DFT results

compound  space group  system  method  remark  result  observed
titanium monoxide (TiO)  #194  Ti-site Nb, 1 in 18  DFT-PBEsol  -  density of states N(E) averaged over approximately EF ± 0.4 eV 0.440 states/eV per atom  -
SbInSeTe2  -  neutral antisite Te on the Se sublattice in a sheet, 35-atom cell  DFT-PBEsol  -  thickness between the outermost atoms 6.895 Å; average outward displacement of the defect's nearest neighbors 0.094 Å; maximum host-atom displacement 0.156 Å  -
cubic rhenium trioxide  -  neutral O-site vacancy, 32-atom cell, Re-rich  DFT (LDA)  doubtful: it includes the strain energy of another functional's geometry  formation energy 2.38 eV  -
TeSe  #5  -  DFT (LDA)  -  bulk modulus 39 GPa  -
titanium molybdenum nitride (TiMoN2)  #187  -  DFT (LDA)  -  V/N 9.3 Å³ per atom  -
Sn2GeSiO8  #6  neutral O-site vacancy (site 2 of 8), 48-atom cell  DFT-PBEsol  -  average outward displacement of the defect's nearest neighbors 0.039 Å; maximum host-atom displacement 0.294 Å  -
PbSi2Ge3 (0 1 0)  #44  6.1 Å film  DFT-PBEsol  -  work function Φ 4.78 eV  -
ordered Ge0.5Si0.5O2  #18  neutral O-site vacancy (next to 1 Ge and 2 Si), 24-atom cell  DFT-PBE  -  average outward displacement of the defect's nearest neighbors -0.046 Å; maximum host-atom displacement 0.516 Å  -
barium lanthanum tantalum oxide (Ba2LaTaO6)  #12  (0 1 0) surface plane, 12.3 Å film  DFT-PBE  -  average nearest-neighbour interatomic distance 2.174 Å; separation of the film's two opposite outermost atomic planes 11.46 Å; min. internuclear distance 1.871 Å  -
Pt2S2SeTe  #156  S-site P (site 2 of 2), 1 in 8  DFT-PBE  doubtful: it includes the strain energy of another functional's geometry  energy of substitution 0.15 eV  -
δ-Ni3Sb (1 0 0)  -  8.6 Å film  vdW-DF2  -  density of states N(E) averaged over approximately EF ± 0.2 eV 0.983 states/eV per atom  -
Hg3Cd2ZnS3Te3  #8  neutral antisite Te on the Hg sublattice (site 2 of 2), 36-atom cell, from the pure elements  DFT-PBEsol  -  formation energy 1.77 eV  -
scandium indium gallium oxide (Sc2InGaO6)  #146  Ga-site Cd, 1 in 4  DFT (LDA)  doubtful: it includes the strain energy of another functional's geometry  energy of substitution 4.28 eV  -
indium monotelluride (InTe)  #194  two-dimensional (2D) nanosheet, 2 layers  r2SCAN+rVV10  -  electron affinity χ 4.00 eV  -
Al3In2As3P2  #44  -  HSEsol  doubtful: it includes the strain energy of another functional's geometry  alloy formation enthalpy from the Imm2 parent compounds In2Al3P5 and In2Al3As5 3.437 meV/atom  -
B2 AuY (1 1 0)  -  10.2 Å film  DFT-PBE  -  density of states N(E) averaged over approximately EF ± 0.2 eV 0.797 states/eV per atom  -
intermetallic Fe3PtNi8  #47  -  MACE-MPA-0 (machine-learned potential)  -  heat of formation -0.11 eV atom⁻¹  -
4H-tin disulfide  -  two-dimensional (2D) nanosheet, 3 layers  PBE+D3  -  ionisation energy 6.79 eV  SnS2 (P-3m1): ionisation energy 6.44 eV (single crystal, 300 K, slight surface contamination, possible band bending, XPS)
barium lanthanum niobium oxide (Ba2LaNbO6)  #12  O-site Cl (3-fold site), 1 in 18  DFT-PBE  -  a 10.78 Å; cell parameter along the b axis 6.103 Å; unit-cell edge length c 6.222 Å; d_avg (doped site to nearest atom) 2.565 Å; relative change in volume per atom 3.650 %  -
ZnCdBe2Te3Se (0 1 0)  #8  4.1 Å film  HSE06@PBE  -  ionisation energy 6.07 eV  -
HfSi7C8  #6  neutral antisite Si on the C sublattice (site 2 of 8), 32-atom cell, from the pure elements  r2SCAN+rVV10  doubtful: it includes the strain energy of another functional's geometry  formation energy 4.27 eV  -
ordered Hg0.5Zn0.5O  #156  O-site P (4-fold site), 1 in 18  MACE-MPA-0 (machine-learned potential)  -  energy of substitution 2.28 eV  -
TiAl  P-6m2  (11-20) surface, 5.8 Å film  DFT (LDA)  -  work function Φ 3.68 eV  -
2H beta-gallium selenide  -  -  HSE06@PBE  -  computed energy band gap 1.56 eV  band gap 1.98 eV (295 K, optical absorption)
Al5PAs4  Imm2  (100) surface, 6.0 Å film  HSE06+D3(BJ)  -  ionisation energy 5.85 eV  -
CuAl2-type chromium diantimonide  -  neutral Sb-site vacancy, 24-atom cell, Cr-rich  AM05  doubtful: it includes the strain energy of another functional's geometry  formation energy 1.71 eV  -
indium gallium aluminum oxide (InGa2AlO6)  #146  Al-site Cd, 1 in 4  PBEsol+D3(BJ)  -  total spin moment per cell 1 Bohr magnetons; maximum spin magnetic moment on a single atom 0.099 Bohr magnetons  -
intermetallic AlCu3  -  slab model of the (111) surface, about 8 Å thick  DFT-PBE  -  a 5.230 Å; average nearest-neighbour interatomic distance 2.588 Å; thickness between the outermost atoms 6.569 Å  -
SnGeS3Se  #12  -  DFT (LDA)  -  heat of formation -0.36 eV atom⁻¹  -
cobalt nickel silicide (Co2NiSi6)  #164  (11-20) surface plane, 3.8 Å film  DFT (LDA)  -  work function Φ 4.87 eV  -
intermetallic NbW (0 1 0)  #65  6.7 Å film  DFT-r2SCAN  doubtful: it includes the strain energy of another functional's geometry  surface energy σ 2.84 J/m²  -
lithium tin antimonide (LiSnSb)  #36  (1 0 0) surface plane, 6.4 Å film  DFT-PBE  -  ionisation energy 3.77 eV  -